Simulation summary

PBE run on Sm₂YCdZn₄ (R-3m, rhombohedral) finished: calculated VBM–CBM gap = 0.0 eV
GW (G0W0 from PBE) run on cubic HfO2 (Fm-3m) finished: calculated VBM–CBM gap = 5.4 eV [experiment: HfO2 (P21/c): band gap 5.9 eV]
HSE06@PBE run on RbAuO₂ (Cmcm, orthorhombic) finished: calculated VBM–CBM gap = 3.4 eV
r2SCAN run on CoAg₂Cu₂ (R3m, rhombohedral) finished: calculated VBM–CBM gap = 0.0 eV
B3LYP run on TiSiO₄ (P-6m2, hexagonal), uniaxial ε_[11-20] = +1%, ε_⊥ = 0 finished: calculated VBM–CBM gap = 5.6 eV
HSE06@PBE run on AlOCl (Pmmn), -1% uniaxial strain along [100] finished: calculated VBM–CBM gap = 7.4 eV
r²SCAN+rVV10 run on stishovite (SiO₂) (P4₂/mnm, tetragonal) finished: calculated VBM–CBM gap = 6.3 eV [experiment: optical gap 8.75 eV (single crystal, 290 K, optical absorption threshold)]
WC run on paraelectric LiNbO₃ finished: calculated VBM–CBM gap = 2.5 eV [experiment: LiNbO3 (R3c): band gap 4.0 eV (approximate value)]
PBEsol run on SnSi₂ (I-4m2, tetragonal) finished: calculated VBM–CBM gap = 0.2 eV
HSE06@PBE run on SnSiO4 (Cmmm), -0.5% uniaxial strain along [100] finished: calculated VBM–CBM gap = 3.7 eV
HSE06@PBE run on rock-salt CsF (Fm-3m, cubic) finished: calculated VBM–CBM gap = 7.4 eV [experiment: band gap 10.0 eV]
PBE0@PBE run on ZrSnSe₄ (P-3m1, trigonal) finished: calculated VBM–CBM gap = 1.6 eV
LDA run on ordered MoS₁.₅Se₀.₅ (P2₁/m, monoclinic), biaxially strained by -2.4% in the (001) plane finished: calculated VBM–CBM gap = 0.8 eV [experiment: MoS1.5Se0.5 (alloy, P63/mmc): optical gap 1.79 eV (1 layer, photoluminescence)]
rev-vdW-DF2 run on h-BN (P6₃/mmc, hexagonal), [11-20] axis strained uniaxially by -0.8% (remark: doubtful: the cell may not be fully relaxed) finished: calculated VBM–CBM gap = 3.5 eV [experiment: unstrained BN (hexagonal, P63/mmc): band gap 6.0 eV (direct)]
r2SCAN run on HfZr₂SnO₈ (I-4, tetragonal) finished: calculated VBM–CBM gap = 4.4 eV
rev-vdW-DF2 run on Ge₂Si (P3m1, trigonal), +4.5% biaxial strain in (0001), no Poisson relaxation finished: calculated VBM–CBM gap = 0.0 eV
PW91 run on Zn2NI, sheet finished: calculated VBM–CBM gap = 0.8 eV
GW (G0W0 from PBE) run on TlAlSe₂ (I4/mcm, tetragonal) finished: calculated VBM–CBM gap = 1.1 eV
HSE06@PBE run on AuBr (P42/ncm), -2.25% uniaxial strain along [100] finished: calculated VBM–CBM gap = 2.3 eV
PBEsol run on IrPt₃Ni₄Si₈ (Pm, monoclinic), [100] axis strained uniaxially by +1.6% finished: calculated VBM–CBM gap = 0.0 eV
HSE06 run on Pb2BiTaO6 (P4/mmm) finished: calculated VBM–CBM gap = 0.0 eV
r2SCAN run on InGaPAs (R3m, rhombohedral) finished: calculated VBM–CBM gap = 0.7 eV
HSE06 run on beta-GaSe (P63/mmc) finished: calculated VBM–CBM gap = 1.7 eV [experiment: band gap 2.0 eV]
PBEsol run on RhGe (P6₃/mmc, hexagonal) finished: calculated VBM–CBM gap = 0.0 eV [experiment: RhGe (P213): band gap 0 eV (a metal, no gap)]